AgF3 [R-3c] by DFT-r2SCAN -> calculated least direct gap 0.81 eV
cubic potassium hexachlorostannate [Fm$\bar{3}$m, #225] by DFT-HSE06 -> calculated least direct gap 3.72 eV
hexagonal AlRaSiH [P6$_3$mc, #186] by r²SCANh -> calculated least direct gap 1.30 eV, density 4.92 g/cm³
trigonal AcLuCl$_6$ [P312, #149] by DFT-HSE06 -> calculated least direct gap 6.41 eV
cubic sodium hydride [F$\bar{4}$3m, #216] by DFT-PBE -> calculated least direct gap 4.29 eV
tetragonal scandium tantalate [I$\bar{4}$m2, #119] by DFT-HSE06 -> calculated least direct gap 4.56 eV
perovskite potassium magnesium hydride by DFT-HSE06 -> calculated least direct gap 5.82 eV, density 1.72 g/cm³, energy above competing phases -14 meV/atom
hexagonal Hg$_3$AsSe$_4$Cl [P6$_3$mc, #186] by DFT-HSE06 -> calculated least direct gap 2.28 eV, calculated band gap with spin-orbit coupling 1.86 eV
B2 cesium bromide by HSEsol -> calculated least direct gap 5.63 eV, density 4.61 g/cm³ [observed: band gap = 7.3 eV, density = 4.44 g/cm³ (CsCl type, 293 K)]
thortveitite-type scandium disilicate by r²SCAN0 -> calculated least direct gap 7.78 eV, density 3.44 g/cm³, energy above competing phases -35 meV/atom [observed: density = 3.39 g/cm³]
orthorhombic CaKH$_3$ [Pnma, #62] by DFT-HSE06 -> calculated least direct gap 4.53 eV
cubic cesium hexachloroniobate(V) [Fm$\bar{3}$m, #225] by DFT-PBE -> calculated least direct gap 2.46 eV
cubic lithium zinc nitride [F$\bar{4}$3m, #216] by DFT-HSE06 -> calculated least direct gap 1.89 eV, density 4.97 g/cm³, energy above competing phases -117 meV/atom [observed: band gap = 1.98 eV (photoacoustic spectroscopy), density = 4.61 g/cm³ (antifluorite type)]
tetragonal HfRbF$_5$ [P4/mmm, #123] by DFT-HSE06 -> calculated least direct gap 8.54 eV
rhombohedral AlSeBr$_7$ [R3m, #160] by DFT-HSE06 -> calculated least direct gap 2.46 eV
Sr2CoRuO6 [Cmc21] by r²SCAN+U -> calculated least direct gap 1.33 eV
Rb2RhH5 [Cmcm] by DFT-HSE06 -> calculated least direct gap 2.45 eV
rhombohedral NpCm$_2$O$_5$ [R$\bar{3}$m, #166] by DFT-HSE06 -> calculated least direct gap 3.13 eV
La2O2Te [P-3m1] by r²SCAN+rVV10 -> calculated least direct gap 1.58 eV
triclinic PbCaSiO$_5$ [P$\bar{1}$, #2] by DFT-r2SCAN -> calculated least direct gap 2.37 eV
monoclinic Bi$_2$Pb$_3$Si$_3$O$_{12}$ [P2$_1$, #4] by DFT-r2SCAN -> calculated least direct gap 3.47 eV
tetragonal ordered Mg$_{0.2}$Cd$_{0.8}$S [I$\bar{4}$, #82] by HSEsol -> calculated least direct gap 2.48 eV, density 4.37 g/cm³, energy above competing phases 14 meV/atom
Ca2MgAs2 [Cmc21] by DFT-r2SCAN -> calculated least direct gap 1.90 eV
tetragonal Pd$_2$K$_2$CsH$_3$ [I4/mmm, #139] by DFT-HSE06 -> calculated least direct gap 1.71 eV